Calculated properties

| compound | space group | case | functional | result | lab value |
|---|---|---|---|---|---|
| w-BN | P6_3mc | +1.12% shear, axes [1-100] and [11-20] | HSE06 hybrid DFT | calculated direct gap E_g,dir 9.994 eV; ΔE vs. the undeformed cell 0.979 meV per atom; τ 4.802 GPa | BN (hexagonal (layered), P63/mmc): smallest direct gap = 6.42 eV (film, 300 K, photocurrent excitation spectroscopy) |
| Bi2MgTe4 | R-3m | - | DD-r2SCANH | calculated direct gap E_g,dir 1.249 eV | - |